Simulation summary

ZrTa3Pt2Ge4 (space group P-1)
functional: r2SCAN
density ρ: 12.97 g/cm^3
average nearest-neighbor distance: 2.533 Å
lattice parameter along the a axis: 5.522 Å
length of lattice vector b: 7.651 Å
lattice parameter c: 8.713 Å

YZrFe2CGe2 (space group Cm)
functional: r2SCAN
density ρ: 7.073 g/cm^3
average nearest-neighbor distance: 2.134 Å
lattice parameter along the a axis: 10.44 Å
length of lattice vector b: 3.832 Å
lattice parameter c: 6.659 Å
lattice angle β of the conventional cell: 127.7 °

KGa6 (space group Pm-3m)
functional: r2SCAN
density ρ: 3.531 g/cm^3
average nearest-neighbor distance: 2.640 Å
lattice parameter along the a axis: 5.992 Å
⟨dNN⟩ (Ga site, 5-fold coordination): 2.531 Å

NbMo4Co (space group F-43m)
functional: PBEsol
remark: not the ground state; doubtful
density ρ: 9.339 g/cm^3

C6H6IP (space group P21/m)
functional: HSE06+D3
density ρ: 1.988 g/cm^3
average nearest-neighbor distance: 1.247 Å
lattice parameter along the a axis: 7.128 Å
length of lattice vector b: 7.040 Å
lattice parameter c: 7.877 Å
lattice angle β of the conventional cell: 93.99 °

KFeO3 (space group R-3)
functional: r2SCAN
density ρ: 3.618 g/cm^3
average nearest-neighbor distance: 1.983 Å
lattice parameter along the a axis: 5.045 Å
lattice parameter c: 17.86 Å
⟨dNN⟩ (K site, 6-fold coordination): 2.677 Å

Fe14AlSi (space group Cmmm)
functional: PBEsol
density ρ: 7.998 g/cm^3
average nearest-neighbor distance: 2.399 Å
lattice parameter along the a axis: 5.629 Å
length of lattice vector b: 7.833 Å
lattice parameter c: 7.882 Å
⟨dNN⟩ (Si site, 8-fold coordination): 2.419 Å

C4H6O4 (space group P21/c)
functional: r2SCAN+D3(BJ)
density ρ: 1.535 g/cm^3
average nearest-neighbor distance: 1.154 Å
lattice parameter along the a axis: 3.692 Å
length of lattice vector b: 10.28 Å
lattice parameter c: 6.836 Å
lattice angle β of the conventional cell: 100.0 °
measured: a = 3.808, b = 11.742 Å (150 K, X-ray diffraction, on the paper's own axes)

scandium(III) oxide (Sc2O3) (space group Pbca)
functional: r2SCAN
density ρ: 3.993 g/cm^3
average nearest-neighbor distance: 2.062 Å
lattice parameter along the a axis: 5.332 Å
length of lattice vector b: 5.557 Å
lattice parameter c: 15.49 Å
⟨dNN⟩ (Sc site, 6-fold coordination): 2.132 Å
measured: Sc2O3 (body-centred cubic, Ia-3): density 3.864 g/cm³

SnMo2S4Te2 (space group Cm)
functional: r2SCAN+rVV10
density ρ: 5.432 g/cm^3
average nearest-neighbor distance: 2.526 Å
lattice parameter along the a axis: 15.17 Å
length of lattice vector b: 3.408 Å
lattice parameter c: 8.891 Å
lattice angle β of the conventional cell: 112.6 °

Sc2CoAl (space group P4/mmm)
functional: PBEsol
density ρ: 4.326 g/cm^3
average nearest-neighbor distance: 2.746 Å
lattice parameter along the a axis: 3.170 Å
lattice parameter c: 6.714 Å
⟨dNN⟩ (Al site, 14-fold coordination): 3.055 Å

CaZn5Se2Te4 (space group P3m1)
functional: HSE06
density ρ: 4.944 g/cm^3
average nearest-neighbor distance: 2.605 Å
lattice parameter along the a axis: 4.291 Å
lattice parameter c: 21.81 Å
⟨dNN⟩ (Ca site, 4-fold coordination): 2.976 Å

Ba3PdO4 (space group R-3c)
functional: r2SCAN
density ρ: 6.372 g/cm^3
average nearest-neighbor distance: 2.350 Å
lattice parameter along the a axis: 7.983 Å
lattice parameter c: 16.50 Å
⟨dNN⟩ (Pd site, 3-fold coordination): 2.005 Å

Rb2ReCl6 (space group Fm-3m)
functional: r2SCAN
density ρ: 3.758 g/cm^3
average nearest-neighbor distance: 2.631 Å
lattice parameter along the a axis: 10.02 Å
⟨dNN⟩ (Rb site, 12-fold coordination): 3.547 Å
measured: a = 9.868 Å (5 K, powder X-ray diffraction)

SrCa3Pt2Pd (space group R-3m), R-3m atomic arrangement with 25% mixed pairs
functional: r2SCAN
density ρ: 6.673 g/cm^3
average nearest-neighbor distance: 2.981 Å
lattice parameter along the a axis: 5.008 Å
lattice parameter c: 48.41 Å

Bi2RuCoO6 (space group C2/m)
functional: PBEsol
density ρ: 9.578 g/cm^3
average nearest-neighbor distance: 1.984 Å
lattice parameter along the a axis: 5.634 Å
length of lattice vector b: 5.346 Å
lattice parameter c: 7.762 Å
lattice angle β of the conventional cell: 91.56 °

Cs2HgTe2 (space group C2/m)
functional: PBEsol
density ρ: 4.857 g/cm^3
average nearest-neighbor distance: 3.120 Å
lattice parameter along the a axis: 16.77 Å
length of lattice vector b: 5.871 Å
lattice parameter c: 5.058 Å
lattice angle β of the conventional cell: 97.67 °

MgCr2Pd9 (space group I4/mmm)
functional: r2SCAN
remark: not the ground state
density ρ: 10.10 g/cm^3
average nearest-neighbor distance: 2.743 Å
lattice parameter along the a axis: 5.520 Å
lattice parameter c: 23.45 Å
⟨dNN⟩ (Cr site, 12-fold coordination): 2.756 Å

GeTeS4 (space group P2/m)
functional: r2SCAN+D3(BJ)
density ρ: 4.105 g/cm^3
average nearest-neighbor distance: 2.471 Å
lattice parameter along the a axis: 5.898 Å
length of lattice vector b: 3.576 Å
lattice parameter c: 6.299 Å
lattice angle β of the conventional cell: 90.07 °

PbHgSeTe (space group P2/m)
functional: r2SCAN
density ρ: 8.681 g/cm^3
average nearest-neighbor distance: 2.911 Å
lattice parameter along the a axis: 7.383 Å
length of lattice vector b: 4.433 Å
lattice parameter c: 7.496 Å
lattice angle β of the conventional cell: 106.7 °

Ba2GaO4 (space group I4/mmm)
functional: r2SCAN
density ρ: 6.340 g/cm^3
average nearest-neighbor distance: 2.210 Å
lattice parameter along the a axis: 4.026 Å
lattice parameter c: 13.20 Å
⟨dNN⟩ (Ga site, 6-fold coordination): 2.008 Å

NaSeO2F (space group P21/m)
functional: r2SCAN
density ρ: 3.438 g/cm^3
average nearest-neighbor distance: 1.831 Å
lattice parameter along the a axis: 3.676 Å
length of lattice vector b: 5.773 Å
lattice parameter c: 6.971 Å
lattice angle β of the conventional cell: 92.73 °

antifluorite lithium selenide (space group Fm-3m)
functional: PBEsol
density ρ: 2.936 g/cm^3
average nearest-neighbor distance: 2.574 Å
lattice parameter along the a axis: 5.945 Å
⟨dNN⟩ (Se site, 8-fold coordination): 2.574 Å
measured: density 2.83 g/cm³ (fluorite, X-ray), a = 6.017 Å (295 K)

ZrSeTe (space group P21/m)
functional: r2SCAN+D3(BJ)
density ρ: 5.736 g/cm^3
average nearest-neighbor distance: 2.752 Å